Simulation summary

- monoclinic BiSbSe2Te in P2/m, #10, two-dimensional crystal, 2 monolayers: r²SCAN+rVV10 ionisation energy 5.46 eV
- HfTiO4 in I-4m2: GGA-PBEsol direction-averaged optical dielectric constant 5.414, polarization-averaged long-wavelength refractive index 2.327, linear birefringence (e-ray index minus o-ray index) -0.143; vs experimental value: HfTiO4 (orthorhombic, Pbcn): refractive index = 2.2 (film, at 550 nm, annealed, XPS Hf:Ti 0.38:0.62)
- tetragonal Lu2TaNbO8 in I-4m2, #119: r²SCAN energy of mixing ΔE_mix (reference states: LuNbO4 and LuTaO4, both in space group I41/amd) 0.064 meV atom⁻¹, hole conductivity effective mass (directional harmonic mean) 1.533 m_e
- orthorhombic TiNbO4 in Cmmm, #65, (100)-oriented surface, 10.0 Å thick: GGA-PBEsol calculated VBM–CBM gap 0.00 eV
- O3-type NaCrS2, I on the S site, 1 of 14 replaced: r²SCAN unit-cell edge length a 3.631 Å, cell length c 19.53 Å, doped-site bond distance d_avg, averaged over the 3 nearest neighbours 2.824 Å, change in cell volume per atom 4.021 %
- hexagonal TaS in P-6m2, #187: BLYP (remark: doubtful: it includes the strain energy of another functional's geometry) E_f -0.55 eV per atom
- monoclinic AlInO3 in C2/m, #12: SevenNet-l3i5 (machine-learned potential) Debye temperature from elastic constants 498.1 K
- trigonal GaAlN2 in P3m1, #156, (11-20)-oriented surface, 9.4 Å thick: HSE06@PBE calculated VBM–CBM gap 3.61 eV
- monoclinic CdZn4S3Se2 in Cm, #8, P on the Se site (site 2 of 2), 1 of 6 replaced: vdW-DF-cx (remark: doubtful) substitutional energy 1.71 eV
- inverse spinel MgGa2O4 in Imma, #74, neutral O vacancy (next to 3 Ga and 1 Mg), 28-atom supercell: GGA-PBEsol mean radial displacement of the defect's first coordination shell (positive outward) -0.031 Å, largest atomic shift in the host crystal 0.255 Å
- CdCl2-type NiCl2 in R-3m, Se substituting for Cl, under -2% of biaxial strain in the (0001) plane, 12.5% Se: r²SCANh (remark: doubtful) calculated widest gap in the density of states around E_F 1.358 eV, calculated energy separation between the highest filled and lowest empty states 0.000 eV; vs experimental value: undoped NiCl2 (R-3m): band gap = 4.7 eV
- trigonal Sn3Si5 in P3m1, #156, P on the Si site (site 5 of 5), dopant: P, 20%: GGA-PBEsol unit-cell edge length a 4.138 Å, cell length c 13.31 Å, doped-site bond distance d_avg, averaged over the 4 nearest neighbours 2.444 Å, change in cell volume per atom -0.459 %
- orthorhombic FeNiSi in Cmcm, #63: r²SCAN (remark: not the ground state; doubtful: it includes the strain energy of another functional's geometry) E_f -0.22 eV per atom
- T′-La2CuO4, (100)-oriented surface, 4.0 Å thick: optB88-vdW mean density of states in a window of roughly ±0.2 eV centred on E_F 0.223 states/eV per atom
- hexagonal Ni2Al5 in P63/mmc, #194: EAM (force field) (remark: doubtful: it relaxed to a cell whose proportions differ from the given one's by over 8%) modulus of rigidity (Hill average) 24.43 GPa, polycrystalline Young's modulus (Hill) 66.96 GPa, C11 117.0 GPa, C12 68.64 GPa, C13 72.11 GPa, C33 115.1 GPa
- In4BrClI2 in Cm: GGA-PBEsol atomic volume 32.1 Å^3/atom
- cubic Al3GaN4 in Pm-3m, #221, Ti on the Ga site, 1 of 4 replaced: LDA net spin magnetic moment per cell 1 μ_B, maximum local spin moment 0.898 μ_B
- HfOTe in P3m1, (11-20) surface, 8.8 Å film: r²SCAN (remark: doubtful: it includes the strain energy of another functional's geometry) E_surf 0.27 J m⁻²
- tetragonal FeCoPtNi in P4mm, #99, (110)-oriented surface, 5.5 Å thick: GGA-PBE mean density of states in a window of roughly ±0.2 eV centred on E_F 1.082 states/eV per atom, spin polarization P close to the Fermi level -65.21 %, maximum local spin moment 3.114 μ_B
- monoclinic SnCuO2 in Pm, #6, neutral Cu vacancy (site 1 of 3), 24-atom host supercell, chemical potentials taken from the elemental phases: WC (remark: doubtful: it includes the strain energy of another functional's geometry) ΔE_f 1.19 eV
- L12 NaPb3, (111)-oriented surface, 11.2 Å thick: GGA-PBEsol E_surf 0.40 J m⁻²
- monoclinic Cd6ZnHg3Se2Te8 in C2, #5: r²SCAN E_f -0.48 eV per atom
- tetragonal FeNiPt2 in P4/mmm, #123: GGA-PBEsol magnetization M 1.18 μ_B/atom
- AlB2-type MgB2 in P6/mmm, Fe substituting for Mg, 1 in 8: GGA-PBE mean density of states in a window of roughly ±0.4 eV centred on E_F 0.267 states/eV per atom
- trigonal WNbS2Se2 in P3m1, #156, P on the S site (next to 3 W), 1 of 8 replaced: GFN1-xTB (tight binding) mean density of states in a window of roughly ±0.4 eV centred on E_F 0.612 states/eV per atom
- ferroelectric NaNO2, (010)-oriented surface, 10.8 Å thick: r²SCAN calculated E_g (direct) 2.372 eV; vs experimental value: bulk NaNO2 (Imm2): optical gap = 3.14 eV (293 K)
- C11b WSi2, (001)-oriented surface, 11.7 Å thick: GGA-PBEsol E_surf 2.82 J m⁻²
- rhombohedral CdZnSe2 in R3m, #160: Stillinger-Weber (force field) atomic volume 25.1 Å^3/atom
- tetragonal SrTiO3 in I4/mcm: GGA-PBEsol effective mass of electrons 0.58 m_e; vs experimental value: electron mass = 1.5 m_e (single crystal, quantum oscillations)
- trigonal SnGe2SeTe2 in P3m1, #156, Sb on the Se site, 1 of 4 replaced: GGA-PBE substitutional energy 1.14 eV
- tetragonal Hf4CN2 in I-4m2, #119, neutral N vacancy (site 1 of 2), 35-atom supercell: r²SCAN+rVV10 mean density of states in a window of roughly ±0.4 eV centred on E_F 0.456 states/eV per atom
- Pb, (0001) film, about 15 Å thick: GGA-PBEsol mean density of states in a window of roughly ±0.2 eV centred on E_F 0.658 states/eV per atom